bcc Pt was studied in GFN1-xTB (tight binding), where its volume equals 17.2 A^3/atom. In experiments on Pt (Fm-3m), the volume is 15.09 Å³/atom (diffraction).
Within PET-OMat-S (machine-learned potential), ZrTiVSi$_{3}$ (Amm2, orthorhombic) is found to have a volume of 15.6 A^3/atom.
CuInCl4 (P2/m) (at 8 GPa) was studied in PBE+D3(BJ), where its volume equals 18.8 A^3/atom.
CsLiAu$_{2}$ (P4/mmm, tetragonal) (under 2 GPa) was studied in MACE-MPA-0 (machine-learned potential), where its volume equals 24.2 A^3/atom.
LiVNBr (P$\bar{6}$m2, hexagonal) (under 6 GPa) was studied in PBE+D3(BJ), where its volume equals 11.5 A^3/atom.
Within GGA-PBEsol, Zn$_{2}$SeTe (R3m, rhombohedral) (-1% [0001] uniaxial strain) is found to have a volume of 25.0 A^3/atom.
PbSnI$_{6}$ (R3, rhombohedral) was studied in PBEsol+D3(BJ), where its volume equals 37.2 A^3/atom.
NiCu3 (Cmmm) was studied in PET-OMat-S (machine-learned potential), where its volume equals 11.5 A^3/atom.
Within r²SCAN, Ta$_{2}$NbN$_{3}$ (P$\bar{6}$2m, hexagonal) is found to have a volume of 11.4 A^3/atom.
Cu was studied in GFN1-xTB (tight binding), where its volume equals 14.0 A^3/atom. Experiment gives it a volume of 11.49 Å³/atom (180 K, diffraction).
ScGaB$_{2}$N$_{4}$ (Amm2, orthorhombic) was studied in DFT-LDA, where its volume equals 8.8 A^3/atom.
Within SevenNet-0+D3(BJ) (machine-learned potential), SbNbO$_{4}$ (Pmn2$_{1}$, orthorhombic) (remark: doubtful: it relaxed to a cell whose proportions differ from the given one's by over 8%) is found to have a volume of 15.8 A^3/atom. As measured, SbNbO4 (Pna21) has a volume of 13.47 Å³/atom (diffraction).
HfRuN$_{2}$ (P4/mmm, tetragonal) was studied in PET-OMat-S (machine-learned potential), where its volume equals 10.8 A^3/atom.
Within CHGNet 0.3.0 (machine-learned potential), KO$_{3}$Br (R3m, rhombohedral) ((0001) plane strained biaxially by -3%) is found to have a volume of 18.1 A^3/atom. In experiments on unstrained KO3Br (R3m), the volume is 16.95 Å³/atom (diffraction).
L12 YIn$_{3}$ was studied in GGA-PBEsol, where its volume equals 23.8 A^3/atom. Experimentally, it has a volume of 24.33 Å³/atom (diffraction).
Ti$_{2}$NbMo$_{3}$ (Cmmm, orthorhombic) was studied in MACE-MPA-0 (machine-learned potential), where its volume equals 16.3 A^3/atom.
Within DFT-LDA, LiAg$_{7}$ (Fm$\bar{3}$m, cubic) (+1.6% [110] uniaxial strain) is found to have a volume of 15.8 A^3/atom.
Within revPBE+D3(BJ), Cd$_{2}$SSe (P3m1, trigonal) is found to have a volume of 26.8 A^3/atom.
Within r²SCAN, TiV$_{2}$W$_{3}$N$_{6}$ (Imm2, orthorhombic) (+3% [001] uniaxial strain) is found to have a volume of 9.7 A^3/atom.
Within GGA-PBEsol, Ti$_{9}$Nb (P$\bar{6}$m2, hexagonal) (+1.5% [0001] uniaxial strain) is found to have a volume of 16.9 A^3/atom.
Ge$_{2}$Sc$_{2}$Te$_{5}$ (Cm, monoclinic) was studied in GGA-PBE, where its volume equals 29.5 A^3/atom.
MgZnO$_{2}$ (R$\bar{3}$m, rhombohedral) was studied in CHGNet 0.3.0 (machine-learned potential), where its volume equals 9.9 A^3/atom.
rock-salt NbC was studied in GGA-PBEsol, where its volume equals 11.0 A^3/atom. Experimentally, it has a volume of 11.16 Å³/atom (diffraction).
Si$_{7}$Ge$_{3}$Sn$_{4}$ (R3m, rhombohedral) was studied in r²SCAN, where its volume equals 24.5 A^3/atom.
Within GGA-PBEsol, K$_{2}$PdCl$_{4}$ (P4/mmm, tetragonal) ((100) plane strained biaxially by +1.2%) is found to have a volume of 29.1 A^3/atom. In the lab, unstrained K2PdCl4 (P4/mmm) shows a volume of 28.77 Å³/atom (diffraction).
Within r²SCAN, B2 MgY (Pm-3m) is found to have a volume of 27.7 A^3/atom. When MgY (Pm-3m) is measured, the volume is 27.20 Å³/atom (diffraction).
CuZr (Cm, monoclinic) (+2.4% [100] uniaxial strain) was studied in MACE-MPA-0 (machine-learned potential), where its volume equals 17.9 A^3/atom.
Si$_{2}$N$_{2}$O (Cmc2$_{1}$, orthorhombic) ((010) plane strained biaxially by -1%) was studied in PET-OMat-S (machine-learned potential), where its volume equals 12.0 A^3/atom. When unstrained Si2N2O (Cmc21) is measured, the volume is 11.81 Å³/atom (diffraction).
Within GGA-PBEsol, wurtzite AlAs (P63mc) (-3.6% uniaxial strain along [11-20]) is found to have a volume of 22.5 A^3/atom. In experiments on unstrained AlAs (F-43m), the volume is 22.67 Å³/atom (diffraction).
PdAg$_{3}$Co$_{2}$Sn$_{2}$ (Pm, monoclinic) was studied in PET-OMat-S (machine-learned potential), where its volume equals 16.8 A^3/atom.
Within GGA-PBE, β-quartz SiO$_{2}$ ((10$\bar{1}$0) plane strained biaxially by +1%) is found to have a volume of 14.1 A^3/atom. Experimentally, unstrained SiO2 (P6222) has a volume of 13.23 Å³/atom (diffraction).
BaSrHf2S6 (P-6m2) was studied in GGA-PBE, where its volume equals 25.2 A^3/atom.